First-principles data

Compound & Symmetry & Case & Method & Remark & Result & lab value \\
\hline
MoNi5 & Cmmm & (100) surface, 3.6 Å film & vdW-DF-C09 & - & density of states N(E) averaged over approximately EF ± 0.2 eV 1.519 states/eV per atom & - \\
InAl2NP2 & I-4m2 & - & HSE06 & - & length of lattice vector a 3.736 Å; lattice parameter c 15.25 Å; density 3.820 g/cc; average nearest-neighbor distance ⟨dNN⟩ 2.204 Å; smallest interatomic separation 2.033 Å & - \\
CaMgCu & P4/nmm & (100) facet, 12.7 Å film & HSE06 & doubtful: it includes the strain energy of another functional's geometry & specific surface energy 0.7 J m⁻² & - \\
CoPt2Ni & - & (100) film, about 9 Å thick ({110} on the underlying tetragonal axes), with Sn for the outermost Pt & HSE06 & - & calculated VBM–CBM gap 0.0 eV & - \\
Pt5AlSi & P4/mmm & - & HSE06 & - & density of states N(E) averaged over approximately EF ± 0.4 eV 0.329 states/eV per atom & - \\
C3N & Cmmm & neutral nitrogen-site vacancy (V(N)), 32-atom cell & r²SCAN+D4 & doubtful: differences from other cells or methods may come from unequal k-meshes, smearings or other settings & largest local spin magnetic moment μ_spin 2.905 Bohr magnetons & - \\
FeAl2B2 & P4/mbm & Cd substituting for Al, 1 in 16 & r²SCAN & doubtful: it includes the strain energy of another functional's geometry & ΔE_sub 3.2 eV & - \\
YScN2 & I41/amd & - & TASK & - & calculated Eg^dir 0.906 eV & - \\
CaScAuTe3 & P21/m & (110) facet, 10.9 Å film & HSE06 & - & calculated VBM–CBM gap 1.4 eV & - \\
Ni6AuAg3In2 & P3m1 & neutral indium-site vacancy (V(In)) (13-fold site), 36-atom cell & r²SCAN & - & mean radial shift ⟨Δr⟩ of the defect's first neighbours (negative if inward) -0.049 Å; largest displacement of a host atom 0.260 Å & - \\
HfIrGe & P63mc & (10-10) facet, 11.0 Å film & optB88-vdW & doubtful: the cells may differ in a second way, such as a distortion that only some of them made, so their differences needn't come from the stated change & vacuum work function 4.6 eV & - \\
LaZr8 & I4/mmm & (001) facet, 4.5 Å film & PBEsol & - & specific surface energy 1.3 J m⁻² & - \\
LaIr2SnSb & P4/nmm & (100) facet, 6.6 Å film & r²SCAN+SOC & - & vacuum work function 4.0 eV & - \\
ordered Mg2TiSi0.5Ge0.5N4 & Pm & - & r²SCAN & - & formation energy per atom -1.3 eV atom⁻¹ & - \\
Zr4Ag & I4/m & (110) facet, 5.0 Å film & PBEsol & - & specific surface energy 2.2 J m⁻² & - \\
beta-NaFeO2-type lithium thioindate & - & neutral indium-site vacancy (V(In)), 32-atom cell & PBEsol & - & total magnetization of the cell 1 Bohr magnetons; largest local spin magnetic moment μ_spin 0.350 Bohr magnetons & - \\
LaSc2Rh9 & C2/m & substitutional nickel on the rhodium site (Ni(Rh)) (12-fold site), 1 in 27 & optB88-vdW & doubtful: it includes the strain energy of another functional's geometry & ΔE_sub -0.1 eV & - \\
TiMo3Te8 & P-6m2 & neutral molybdenum-site vacancy (V(Mo)) (site 2 of 2), 36-atom cell, from the pure elements & r²SCAN+SOC & doubtful: it includes the strain energy of another functional's geometry & E_f 3.7 eV & - \\
BaMgCu2 & P63/mmc & (11-20) facet, 9.0 Å film & HSE06 & - & vacuum work function 2.8 eV & - \\
Zr4ZnGa & I422 & neutral gallium antisite on the zirconium site (Ga(Zr)), 24-atom cell, from the pure elements & r²SCAN+rVV10+SOC & doubtful: it includes the strain energy of another functional's geometry & E_f 0.5 eV & - \\
ordered K2PtTe1.5Se0.5 & Cm & - & MS-PBEl & - & formation energy per atom -0.9 eV atom⁻¹ & - \\
NiPS & P21/c & (100) facet, 11.0 Å film & r²SCAN+rVV10 & - & specific surface energy 0.5 J m⁻² & - \\
Nb3B2 & P4/mbm & (101) facet, 4.3 Å film & BEEF-vdW & - & density of states N(E) averaged over approximately EF ± 0.2 eV 0.690 states/eV per atom & - \\
Zr2AsN & P4/mmm & - & PET-OMAD-S (machine-learned potential) & - & mean atomic volume 16 Å3/atom & - \\
CsCu2Cl2I & P21/m & neutral chlorine self-interstitial (Cl(i)), 24-atom cell & r²SCAN & - & largest displacement of a host atom 1.291 Å & - \\
ordered In0.6Al0.4Sb & Imm2 & (100) facet, 9.0 Å film & LDA & - & electron affinity χ 4.1 eV & - \\
Rb2NaMnF6 & - & (100) film, about 12 Å thick & HSE06 & - & largest local spin magnetic moment μ_spin 3.463 Bohr magnetons & - \\
ordered InP0.4Sb0.6 & Immm & - & HSE06 & doubtful: it includes the strain energy of another functional's geometry & formation energy per atom 0.0 eV atom⁻¹ & - \\
4Hb-tantalum diselenide & - & substitutional yttrium on the tantalum site (Y(Ta)) (site 2 of 2), 1 in 12 & r²SCAN+rVV10 & - & ΔE_sub -1.0 eV & - \\
VNbO4 & P-421m & (100) surface, 9.4 Å film & r²SCAN & - & total magnetic moment per atom 0.3 μB per atom & - \\
lanthanum titanium trioxide & C2/m & - & PBEsol & - & mean atomic volume 15 Å3/atom & LaTiO3 (Pm-3m): volume = 12.05 Å³/atom (diffraction) \\
Co3GaAl2In & C2/m & - & vdW-DF2 & - & calculated VBM–CBM gap 0.0 eV & - \\